DFT results

Task: estimate the r²SCAN result for the Ir-Rh-Zn compound IrRh2Zn (space group Cmmm, #65).
Answer: polycrystalline shear wave velocity 2.904 km s⁻¹ and Debye temperature from elastic constants 403.2 K

Q: What does r²SCAN give for AgCuBr6 (silver copper bromide) (space group P312, #149)?
A: The average DOS within approximately ±0.2 eV of the Fermi level is 1.312 states/eV per atom.

Task: estimate the r²SCAN result for TlCdRhI6 (thallium cadmium rhodium iodide) (space group P312, #149) (remark: without LO-TO splitting).
Answer: highest-frequency Γ mode without LO–TO splitting 194 cm⁻¹

Q: What does r2SCAN-L give for CaVB4 (calcium vanadium boride) (space group P6/mmm, #191)?
A: The average volume per atom is 9.6 Å³/atom.

Q: What does r2SCAN+SOC give for SrAu2Al3 (space group P6/mmm)?
A: The average DOS within approximately ±0.4 eV of the Fermi level is 0.324 states/eV per atom.

Q: What does PBEsol+D3(BJ) give for Ba2HfSe4 (barium hafnium selenide) (space group I4/mmm, #139) (+1.5% biaxial strain in (001), no Poisson relaxation)?
A: The strain energy per atom is 5.823 meV per atom and the average in-plane stress (tensile positive) is 2.033 GPa.

Task: estimate the HSE06 result for Sr3Bi2 (tristrontium dibismuthide) (space group P-3m1, #164).
Answer: enthalpy of formation -1.03 eV per atom

Task: estimate the rev-vdW-DF2 result for Mg2Ga2Se3Te2 (space group P-3m1).
Answer: enthalpy of formation -0.79 eV per atom

Task: estimate the r²SCAN result for CaCrMnP2 (calcium chromium manganese phosphide) (space group I-4m2, #119) (remark: doubtful: it relaxed to a cell whose proportions differ from the given one's by over 8%).
Answer: enthalpy of formation -0.78 eV per atom

Task: estimate the r²SCAN result for NaLi2LaBi2 (space group P-3m1).
Answer: hole eff. mass (directional harmonic avg.) 0.271 mₑ

Task: estimate the r²SCAN result for TaMo3 (space group P4/mmm).
Answer: average DOS within approximately ±0.2 eV of the Fermi level 0.473 states/eV per atom, average electron speed at the Fermi level 6.993 10⁵ m/s, Hill shear modulus 112.4 GPa, E_Hill 294.3 GPa, C11 456.7 GPa and C12 159.3 GPa

Q: What does revTPSS give for FeCo2AlC (iron cobalt aluminum carbide) (space group P4/mmm, #123)?
A: The average DOS within approximately ±0.2 eV of the Fermi level is 0.516 states/eV per atom, the spin polarisation of the electronic states near the Fermi level is -0.91 % and the maximum atom-resolved spin moment is 0.522 μ_B.

Q: What does r²SCAN give for CdInGaSe2Te2 (space group C2, #5) (at 1 GPa)?
A: The lattice constant a is 8.490 Å, the unit-cell edge length b is 11.36 Å, the c is 6.095 Å, the ρ_calc is 5.517 g cm⁻³, the mean NN distance is 2.540 Å and the shortest In–neighbor distance in the first coordination shell is 2.611 Å.

Q: What does MACE-MPA-0+D3(BJ) (machine-learned potential) give for Li3H3I2ClBr3 (space group Cm, #8) (under biaxial strain of -0.5% in the (001) plane)?
A: The average volume per atom is 24.5 Å³/atom.

Task: estimate the PBEsol result for BaNbRhAs2 (barium niobium rhodium arsenide) (space group I-4m2, #119) (remark: doubtful).
Answer: phonon-limited basal-plane resistivity at 300 K 102.5 μΩ cm, phonon contribution to the c-axis resistivity at 300 K 233.9 μΩ cm, electron-phonon coupling constant λ 0.412 and electron MFP at 300 K 2.992 nm

Task: estimate the r²SCAN result for AlBPSb (space group P3m1, #156) (under biaxial strain of -1% in the (0001) plane).
Answer: (0001) out-of-plane strain 0.260 %

Q: What does PBEsol give for BeHgZn2S4 (space group I-42m)?
A: The bulk modulus is 78 GPa.

Q: What does PBEsol give for Mg3ZrPd4 (space group P4/mmm)?
A: The average DOS within approximately ±0.2 eV of the Fermi level is 0.564 states/eV per atom.

Q: What does TM give for Ti2ZnN (space group P63/mmc) (+2% biaxial strain in the (0001) plane, other dimensions held)?
A: The average DOS within approximately ±0.2 eV of the Fermi level is 0.486 states/eV per atom, the strain energy per atom is 11.28 meV per atom and the average in-plane stress (tensile positive) is 7.239 GPa.

Task: estimate the r²SCAN result for Si2GeSn (space group Cm, #8).
Answer: lattice constant a 5.706 Å, unit-cell edge length b 5.145 Å, c 5.990 Å, ρ_calc 5.277 g cm⁻³, mean NN distance 2.545 Å and lattice angle β of the conventional cell 117.7 °

Q: What does WC give for CuTl2PS2 (space group I-4m2, #119)?
A: The lowest zone-centre optic mode frequency (negative when imaginary) is 29.20 cm⁻¹.

Task: estimate the r²SCAN result for La2Y2PSbBi2 (space group P2/m, #10) (under biaxial strain of -2.4% in the (100) plane).
Answer: lowest zone-centre optic mode frequency (negative when imaginary) 55.16 cm⁻¹

Q: What does BEEF-vdW give for PtGe2 (platinum digermanide) (space group Fm-3m, #225)?
A: The enthalpy of formation is -0.25 eV per atom.

Q: What does PET-OMAD-S (machine-learned potential) give for the Zr-Al-Ga compound Zr4AlGa (space group I422, #97)?
A: The Hill shear modulus is 40.51 GPa, the E_Hill is 106.0 GPa, the C11 is 137.3 GPa, the C12 is 58.06 GPa, the C13 is 79.48 GPa and the C33 is 123.5 GPa.

Task: estimate the PBEsol result for Rb3BrI2 (space group P-3m1).
Answer: hole eff. mass (directional harmonic avg.) 1.294 mₑ, Hill shear modulus 5.79 GPa, E_Hill 14.94 GPa, C11 19.26 GPa and C12 6.62 GPa

Task: estimate the r²SCAN result for L10 AgPd (1/1 SL).
Answer: room-temperature resistivity 2.1 μΩ cm

Task: estimate the MACE-MPA-0 (machine-learned potential) result for KZn2AlO4 (potassium zinc aluminum oxide) (space group I-42m, #121).
Answer: bulk modulus 93 GPa

Task: estimate the PET-OMAD-S+D3(BJ) (machine-learned potential) result for Bi2S2Se (space group C2/m, #12).
Answer: average volume per atom 24.9 Å³/atom

Task: estimate the HSEsol result for MgCdMn4Te6 (magnesium cadmium manganese telluride) (space group P3m1, #156) (with the lattice vectors of MgCdZn4Te6).
Answer: magnetic moment 1.67 μ_B/atom

Task: estimate the PBEsol result for MgZnSSe (space group P4/mmm, #123).
Answer: average volume per atom 17.9 Å³/atom

Task: estimate the MACE-MPA-0 (machine-learned potential) result for Mo2TaVC4 (molybdenum tantalum vanadium carbide) (space group R-3m, #166).
Answer: bulk modulus 331 GPa

Q: What does r²SCAN give for antiperovskite Sr3NSb (under biaxial strain of -1% in the (001) plane)?
A: The theoretical VBM–CBM gap is 0.46 eV.
In the lab, unstrained Sr3NSb (Pm-3m) shows a band gap of 1.15 eV (powder, diffuse reflectance).